Computed values

(110) Cd3Se2Te surface (Cmc21, orthorhombic), 8.7 Å slab by r²SCAN => E_surf 0.27 J m⁻²
tetragonal BaTiO3 (P4mm) by PBE0 => calculated band gap Eg 4.01 eV [measured: band gap = 3.3 eV (perovskite, approximate)]
TiNbRuAl2 (I4mm, tetragonal) by PET-OMat-S (machine-learned potential) => cell volume per atom 15.7 A^3/atom
RuIr (P-3m1), (0001) surface, 8.6 Å film by PET-MAD-S 1.6 (machine-learned potential) => E_surf 2.28 J m⁻²
Si3GeSn2 (Imm2), (100) surface, 6.2 Å film, hydrogen-capped by HSE => calculated Eg (direct) 1.737 eV
L11 NiCu (R-3m), (10-10) surface, 5.0 Å film by GGA-PBEsol => mean distance to the closest neighbouring atom 2.407 Å, separation of the film's two opposite outermost atomic planes 4.207 Å, shortest interatomic distance d_min 2.357 Å
(001) CoCu5 surface (P2/m, monoclinic), 6.2 Å slab by GGA-PBEsol => mean distance to the closest neighbouring atom 2.473 Å, separation of the film's two opposite outermost atomic planes 4.079 Å, shortest interatomic distance d_min 2.473 Å
Y2O3, slab cut parallel to the (100) plane, thickness of about 11 Å, with substitution of the outermost O by S by GGA-PBEsol => mean distance to the closest neighbouring atom 2.230 Å, thickness excluding van der Waals radii 11.76 Å, substituent–host NN distance in the slab 2.673 Å
ordered BiBr0.5Cl2.5, nanosheet by optB88-vdW (remark: doubtful) => electron affinity 4.62 eV
HfPtS2Te2 (Pm), sheet, 1 layer by RPBE (remark: doubtful) => workfunction 4.40 eV
(010) Hf3WO8 surface (Cmmm, orthorhombic), 6.9 Å slab by MACE-MPA-0 (machine-learned potential) => E_surf 0.80 J m⁻²
(100) t-HfO2 surface, 3.6 Å slab by r²SCAN => valence band maximum below the vacuum level 6.45 eV
Cu2O (Pn-3m), (111) surface, 7.3 Å film by PBE+D3 => valence band maximum below the vacuum level 4.83 eV [measured: ionisation energy = 5.54 eV (cuprite, simple cubic, (111) face, 300 K, photoemission with 6 eV laser light)]
W2MoS5Se (Cm, monoclinic) by MACE-MPA-0+D3(BJ) (machine-learned potential) => bulk modulus B0 70 GPa
orthorhombic MnP by GGA-PBE => unit cell dimension a 5.186 Å, cell parameter along the b axis 3.154 Å, unit-cell parameter c 5.841 Å, calculated density 5.971 g cm⁻³, mean distance to the closest neighbouring atom 2.262 Å, shortest interatomic distance d_min 2.262 Å [measured: a = 5.91 Å (oP8, on the paper's own axes), density = 5.776 g/cm³ (X-ray)]
ordered TaSi0.5Ge0.5 (Imm2, orthorhombic), Ga(Si) center, site fraction 1/8 by GGA-PBE => density of states within about 0.4 eV of the Fermi energy 0.398 states/eV per atom